Simulation summary

With EAM (force field), we obtain for Fe6PtPd in #123 a c44 of 82.72 GPa, a Poisson's ratio (Hill) of 0.368, an isotropic aggregate VP of 4.371 km s⁻¹, an isotropic aggregate VS of 1.996 km s⁻¹ and a ΘD (elastic) of 290.1 K.

With GFN1-xTB (tight binding), we obtain for ZrSi3C4 in #156 a c44 of -16.48 GPa.

Calculations on α-cristobalite SiO2 in P41212 with BKS (force field) yield a c44 of 71.51 GPa. Experiment gives SiO2 (P41212) a C44 of 67.2 GPa (single crystal, Brillouin scattering).

With MACE-MPA-0 (machine-learned potential), we obtain for Cu2MgHfSe4 in #164 a c44 of 2.89 GPa and a Poisson's ratio (Hill) of 0.405.

Calculations on PbZnSeTe in P3m1 with PBE yield a c44 of -4.08 GPa.

With SevenNet-l3i5 (machine-learned potential), we obtain for Sc4GeAlC2 in #187 a c44 of 63.62 GPa.

With SevenNet-0 (machine-learned potential), we obtain for IrCu in P-6m2 a c44 of 56.27 GPa, a Poisson's ratio (Hill) of 0.380, an isotropic aggregate VP of 4.752 km s⁻¹, an isotropic aggregate VS of 2.090 km s⁻¹ and a ΘD (elastic) of 294.5 K.

Calculations on AuAlGa in #216 with r2SCAN yield a c44 of 42.87 GPa, a Poisson's ratio (Hill) of 0.371, an isotropic aggregate VP of 4.113 km s⁻¹, an isotropic aggregate VS of 1.859 km s⁻¹ and a ΘD (elastic) of 237.0 K.

With MACE-MPA-0 (machine-learned potential), we obtain for RuCo2PtSi8 in #123 a c44 of 59.66 GPa, a Poisson's ratio (Hill) of 0.402, an isotropic aggregate VP of 5.835 km s⁻¹, an isotropic aggregate VS of 2.362 km s⁻¹ and a ΘD (elastic) of 328.6 K.

Calculations on La2RuAlO6 in #123 with PET-OMat-S (machine-learned potential) yield a c44 of 30.33 GPa.

Calculations on MoMn3Ge4 in R3 with MACE-MPA-0 (machine-learned potential) yield a c44 of 72.27 GPa.

Calculations on In2GaAl3N6 in #157 with MACE-MPA-0+D3(BJ) (machine-learned potential) yield a c44 of 72.44 GPa.